{"formula": "BaGeAs2O8", "sg": "C2/m", "case": "+1% biaxial strain in the (001) plane, other dimensions held", "xc": "r2SCAN", "elastic strain energy [meV/atom]": 1.916, "average in-plane stress (σ_xx + σ_yy)/2 (tensile > 0) [GPa]": 2.154}
{"formula": "strontium magnesium zinc nitride (Sr2MgZnN)", "sg": "No. 123", "xc": "rev-vdW-DF2", "DOS within ~0.2 eV of E_F [states/eV per atom]": 0.677}
{"formula": "MgCdHgMnO4", "sg": "No. 8", "case": "cell parameters taken from MgCdHgZnO4", "xc": "LDA", "DOS within ~0.2 eV of E_F [states/eV per atom]": 0.196, "DOS spin polarization near E_F [%]": 58.08, "maximum local spin moment [μ_B]": 4.313}
{"formula": "intermetallic HfZrMoPt", "sg": "No. 99", "xc": "PBEsol", "elastic stiffness c13 [GPa]": 123.2, "elastic stiffness c33 [GPa]": 291.9, "elastic stiffness c44 [GPa]": 56.26, "direction-averaged ω_p [eV]": 4.618, "unscreened plasma energy in the basal plane [eV]": 4.816, "free-carrier plasma energy in the c direction [eV]": 4.192}
{"formula": "lithium tantalum ruthenium germanide (LiTaRuGe)", "sg": "No. 216", "xc": "PET-OMat-S (machine-learned potential)", "shear modulus (VRH average) [GPa]": 84.20, "E_Hill [GPa]": 217.1, "elastic stiffness c11 [GPa]": 239.0, "elastic stiffness c12 [GPa]": 138.1, "elastic stiffness c44 [GPa]": 118.7, "Poisson's ratio from the Hill-averaged bulk and shear moduli": 0.289}
{"formula": "silver bismuth sulfide (AgBi3S6)", "sg": "No. 2", "xc": "LDA", "lowest zone-center optical phonon frequency (negative if imaginary) [1/cm]": 28.79}
{"formula": "cadmium iron copper oxide (Cd3FeCu2O6)", "sg": "No. 12", "xc": "AM05", "DOS within ~0.4 eV of E_F [states/eV per atom]": 0.255, "DOS spin polarization near E_F [%]": -46.65, "maximum local spin moment [μ_B]": 2.761}
{"formula": "cesium rubidium nickel hydride (Cs2RbNi3H9)", "sg": "No. 166", "xc": "PBEsol", "bulk modulus K [GPa]": 38}
{"formula": "Cs2ZrCl6", "sg": "P-3m1", "case": "+1% uniaxial strain along [1-100]", "xc": "HSE12+SOC", "calculated bandgap [eV]": 5.47, "lab value": "Cs2ZrCl6 (Fm-3m): optical gap 4.77 eV (nanostructure, UV-visible absorption onset)"}
{"formula": "In6PAs4Sb", "sg": "No. 25", "xc": "GFN1-xTB (tight binding)", "lowest zone-center optical phonon frequency (negative if imaginary) [1/cm]": -27.65}
{"formula": "wolframite-type indium tantalate", "case": "uniaxially strained by +1% along [010]", "xc": "PBEsol", "elastic strain energy [meV/atom]": 0.587, "uniaxial stress (tension positive) [GPa]": 1.558}
{"formula": "cobalt nickel silicide (Co2NiSi6)", "sg": "No. 164", "xc": "rSCAN", "formation enthalpy [eV atom⁻¹]": -0.42}